When tetragonal La2Pt2Te (space group P4/mbm) is calculated with r2SCAN+rVV10, the imaginary part of the dielectric constant due to interband transitions at 3 eV is 16 and the imaginary part of the dielectric constant due to interband transitions at 5 eV is 9.4.

When rhombohedral Y2Rh3Au (space group R-3m) is calculated with DFT (r2SCAN), the CIE L* is 83, the CIELAB a* is -3, the CIE b* is 3 and the colour coordinate C* (CIELAB) is 4.

We ran r2SCAN+rVV10 on monoclinic Cs2NiCrSe4 (space group C2/c) and found that its magnetic moment per atom is 0.0 μB/atom.

When MnP4O11 (space group P21/c) is calculated with r2SCAN+U, the shortest P–O bond length is 1.45 Å and the shortest Mn–O bond length is 2.15 Å.

We ran r2SCAN+rVV10 on the 119Sn Mössbauer spectrum of monoclinic Rb4Ba2SnP4 (space group Cc) and found that its isomeric shift of Sn referred to CaSnO3 or SnO2 is 1.52 mm/s, its quadrupolar splitting for Sn is 0.31 mm/s, its V_zz at the Sn nucleus is -3.42 ×10²¹ V/m² and its EFG asymmetry parameter η at the Sn site is 0.72.

When orthorhombic Mg2Pt2In (space group Immm) is calculated with DFT (r2SCAN), the density of states at the Fermi level with spin-orbit coupling is 0.29 per eV per atom.

When triclinic MgTi3V5O16 (space group P1) is calculated with r2SCAN+U, the bulk modulus B_0 is 130 GPa.

When monoclinic MgTeO4 (space group P2_1/c) is calculated with DFT (r2SCAN), the formation enthalpy is -1.8 eV atom⁻¹.

When orthorhombic Sr2InSi2 (space group Cmmm) is calculated with DFT (r2SCAN), the unscreened plasma frequency is 4.25 eV, the root-mean-square Fermi velocity is 6.94 ×10⁵ m/s, the resistivity–mean free path product (ρλ) is 19.7 ×10⁻¹⁶ Ω m², the minimum plasma energy ħω_p is 3.92 eV, the max. plasma freq. is 4.74 eV and the resistivity–mean free path product along the best axis is 16.8 ×10⁻¹⁶ Ω m².

When Sr3Pd2P4 (space group C2/m) is calculated with DFT (r2SCAN), the bare intraband plasma frequency ħω_p is 3.25 eV, the smallest principal Drude plasma energy ħω_p is 1.50 eV, the lowest plasmon energy ħω_pl is 14.28 eV, the solar absorptivity of the opaque material is 61 %, the visible light transmittance of a 10 nm film is 43 % and the bandwidth of hyperbolic dispersion is 0.15 eV.

When orthorhombic Ba4La2Cu7O15 (space group Cmmm) is calculated with hybrid DFT (HSE06), the maximum absolute local magnetic moment on Cu (atomic-sphere integration) is 0.69 μ_B.

When orthorhombic C3H8MnN2O6 (space group Pna2_1) is calculated with r2SCAN+SOC, the magnetic anisotropy constant K is 0.0031 MJ/m³ and the MAE is 0.0039 meV per magnetic atom.

We ran DFT (r2SCAN) on orthorhombic IrPd5 (space group Cmmm) and found that its reflectance at 450 nm is 71 %, its reflectance at 550 nm is 75 %, its reflectance at 633 nm is 76 % and its reflectance at 650 nm is 77 %.

When cubic double perovskite Sr2MnWO6 (space group Fm-3m) is calculated with r2SCAN+U, the cell volume per atom is 13 A^3/atom. In the lab, Sr2MnWO6 (P21/c) shows a volume of 12.92 Å³/atom (diffraction).

We ran DFT (r2SCAN) on cubic KRaGdWO6 (space group F-43m) and found that its E_VBM − E_VBM(opposite spin) is 0.01 eV and its opposite-spin conduction band edge above the CBM is 0.15 eV.

When tetragonal TaRhAu2 (space group I-4m2) is calculated with DFT (r2SCAN), the unscreened plasma frequency is 3.52 eV, the root-mean-square Fermi velocity is 3.84 ×10⁵ m/s, the resistivity–mean free path product (ρλ) is 16.9 ×10⁻¹⁶ Ω m², the minimum plasma energy ħω_p is 2.47 eV, the max. plasma freq. is 3.94 eV and the resistivity–mean free path product along the best axis is 13.2 ×10⁻¹⁶ Ω m².